Simulation summary

formula  space group  experimental value  method  remark  net moment [μB/atom]
Sr16Al8Ta3Nb5O48  P4/mmm  -  HSE06  -  0.00
NbVO4  P-421m  -  r2SCAN+U  -  0.00
Bi2O3  Fd-3m, no. 227  -  r2SCAN  -  0.00
CaGa6As6  R-3m, no. 166  -  r2SCAN  -  0.00
CuNO3  Pnma  -  HSE06+D3  -  0.00
KBiTeSe  R3m, no. 160  -  r2SCAN+rVV10  -  0.00
DySb  Fm-3m, no. 225  saturation moment per atom = 5 μB (tetragonally distorted rocksalt, field-induced ferromagnetic, single crystal, 1.8 K, magnetisation)  r2SCAN+rVV10  4f moments left out  0.00
ordered In0.5Ga0.5P  P3m1, no. 156  -  r2SCAN  -  0.00
Si29C31  Cm, no. 8  -  r2SCAN  -  0.00
Ruddlesden-Popper Sr2MoO4  -  -  r2SCAN  -  0.00
PtAuInBi  P-6m2  -  r2SCAN  -  0.00
LiPd2Te  Fm-3m, no. 225  -  r2SCAN  -  0.00
BaMg2Te3  Cmcm, no. 63  -  r2SCAN  -  0.00
ZrSnO4  P-421m, no. 113  -  r2SCAN  -  0.00
Cs6HgTl6Ge6  R-3, no. 148  -  PBEsol  -  0.00
CuBe4  P21/m, no. 11  -  r2SCAN  -  0.00
Ba4ScCrMo2O12  R-3m, no. 166  -  r2SCAN  -  0.05
Sr2AlVO6  Fm-3m, no. 225  -  r2SCAN+rVV10  -  0.00
AgMgGaSe3  Cm  -  r2SCAN+rVV10  -  0.00
Ni3AlTe2  P63/mmc, no. 194  -  r2SCAN+rVV10  -  0.00
InMoS2  R-3m  -  r2SCAN+rVV10  -  0.00
RbAu  Fm-3m, no. 225  -  r2SCAN  -  0.00
LiGaAl2GeAs4  R3m, no. 160  -  r2SCAN  -  0.00
GdAu3O6  P-3m1, no. 164  -  r2SCAN  the magnetic order is undecided  0.70
BeFeSiO4  R3, no. 146  -  r2SCAN+U  -  0.00
Ba2SbI  R-3m, no. 166  -  r2SCAN+rVV10  -  0.00
half-Heusler LiCdSb  -  -  r2SCAN+rVV10  -  0.00
Cs2Hf3Ge3WO16  Cm, no. 8  -  r2SCANh  -  0.00
MgZn4O5  Cmc21  -  r2SCAN  -  0.00
Cu3Au3Ta2Te8  R3m, no. 160  -  r2SCAN  -  0.00
YIr2O6  P-31m  -  r2SCAN  -  0.00
La3Ru2P2O4  I4/mmm  -  r2SCAN  -  0.00